According to SevenNet-0 (machine-learned potential), Ni2PtPd (No. 123) has a C44 of 93.34 GPa, an isotropic Poisson ratio (VRH) of 0.371, a polycrystalline longitudinal elastic wave velocity vl of 4.667 km s⁻¹, a polycrystalline shear wave velocity of 2.116 km s⁻¹ and an elastic-constant Debye temperature TD of 299.3 K.
According to PBEsol, AgIrS2 (No. 166) (remark: doubtful) has an ε∞ (isotropic average) of 12.81 and an isotropically averaged refractive index n(λ → ∞) of 3.579.
At the MS0 level, Sr3AsBr3 (Pm-3m) shows a formation energy of -2.04 eV/atom.
At the HSE06+BSE level, alpha-AlF3 (R-3c) shows a binding energy Eb of the lowest-energy direct exciton of 1.862 eV, a lowest dipole-allowed exciton energy of 9.220 eV and a refractive index at 589 nm including excitonic effects of 1.384. Experiment gives AlF3 (R-3c) a refractive index of 1.376.
At the r²SCAN level, ScHfTaO6 (No. 102) (+3% uniaxial strain along [100]) shows a strain energy of 4.891 meV per atom and a σ_uniaxial (tensile > 0) of 4.455 GPa.
At the r²SCAN level, CoPdNi2 (No. 123) (remark: without LO-TO splitting) shows a highest phonon wavenumber at q = 0 (without LO–TO splitting) of 264 cm⁻¹.
According to PBEsol+SOC, L10 IrMn (No. 123) (+0.75% uniaxial strain along [001]) has a magnetic moment of 0.00 Bohr magnetons per atom.
According to r²SCAN, InAl3N2As2 (No. 8) has a ρ of 4.480 g cm⁻³, an average distance from each atom to its closest neighbor of 2.056 Å, a length of lattice vector a of 12.22 Å, a unit-cell parameter b of 3.606 Å, a c-axis length of 6.378 Å and a conventional-cell β of 99.65 deg.
According to PBEsol, In2GaAl2As5 (No. 119) (on the lattice of In2GaAl2P5) (remark: without LO-TO splitting) has a highest phonon wavenumber at q = 0 (without LO–TO splitting) of 404 cm⁻¹.
According to HSE06, Pb4CdS5 (No. 166) (on the lattice of Pb4CdSe5) has a calculated VBM–CBM gap of 1.26 eV.
According to PBEsol+D3(BJ), GaPSe4 (P-42c) (at 1.5 GPa) has a volume of 23.7 Å³ per atom.
According to TM, HfPt2Si2 (No. 139) has a formation energy of -0.80 eV/atom.
At the PBEsol level, Nb2Ru (No. 12) shows a length of lattice vector a of 4.503 Å, a unit-cell parameter b of 4.510 Å, a c-axis length of 5.283 Å, a ρ of 9.809 g cm⁻³, an average distance from each atom to its closest neighbor of 2.738 Å and a mean bond length at the Nb site for 8-fold coordination of 2.770 Å.
At the HSE12s level, Sr2ZnO3 (No. 71) shows a calculated VBM–CBM gap of 2.60 eV.
At the Stillinger-Weber (force field) level, Cd3Hg2Zn3S8 (No. 156) shows a lowest q = 0 optical phonon frequency ν_opt (minus sign if imaginary) of 26.41 cm⁻¹.
According to vdW-DF2, rhombohedral LaFeO3 (No. 167) has an electronic DOS in a window of about ±0.2 eV centered on the Fermi energy of 0.666 states/eV per atom, a spin polarization near the Fermi level of -67.05 % and a maximum local spin moment of 2.732 μB. In the lab, LaFeO3 (orthorhombic perovskite, Pnma) shows an ordered moment of 3.9 μB (for Fe).
At the PET-OMat-S (machine-learned potential) level, Nb3Co2Al3 (No. 189) shows a formation energy of -0.27 eV/atom.
At the HSE06 level, BaSnV2O8 (P-3m1) shows a volume of 16.4 Å³ per atom.
According to r²SCAN, Au3P2 (No. 115) has a volume of 18.2 Å³ per atom.
According to PBEsol, Ba2Ag2O3 (No. 12) has a formation energy of -1.54 eV/atom.
According to PBEsol, CsRb2Au3P2 (R-3m) has an elastic-constant Debye temperature TD of 128.0 K.
According to HSE12, Ti2ZnGe (I4/mmm) has a lowest q = 0 optical phonon frequency ν_opt (minus sign if imaginary) of 180.2 cm⁻¹.
At the r²SCAN level, Mn2As (No. 129) (on the lattice of Mn2Sb) shows a magnetic moment of 2.78 Bohr magnetons per atom.
At the r²SCAN level, Nb6AlSn (Pm-3) shows a formation energy of -0.22 eV/atom.
According to evGW@r²SCAN, Sn2GeSi (No. 115) (-1.5% biaxial strain in the (001) plane, other dimensions held) has a calculated VBM–CBM gap of 0.58 eV.
At the PBEsol level, ZrTiNi2Ge4 (P4mm) (at 10 GPa) (remark: without LO-TO splitting) shows a highest phonon wavenumber at q = 0 (without LO–TO splitting) of 305 cm⁻¹.
At the r²SCAN+rVV10 level, Ni5SbTe2 (No. 139) shows an electronic DOS in a window of about ±0.2 eV centered on the Fermi energy of 0.652 states/eV per atom.
According to PBEsol, BaMgPd2Al2 (No. 164) has an electronic DOS in a window of about ±0.2 eV centered on the Fermi energy of 0.590 states/eV per atom.
At the MACE-MPA-0 (machine-learned potential) level, BaSr5O6 (P-62m) shows a volume of 18.2 Å³ per atom.
At the r²SCAN+SOC level, Hf2PdGa (No. 225) (remark: doubtful) shows a Fermi velocity averaged over the Fermi surface of 2.243 10⁵ m/s.
According to r²SCAN+D3(BJ), TaWS2Se2 (P3m1) (+3% biaxial strain in the (0001) plane) (remark: without LO-TO splitting) has a highest phonon wavenumber at q = 0 (without LO–TO splitting) of 394 cm⁻¹.
According to TM, YIn2S3 (P-3m1) has a volume of 24.0 Å³ per atom.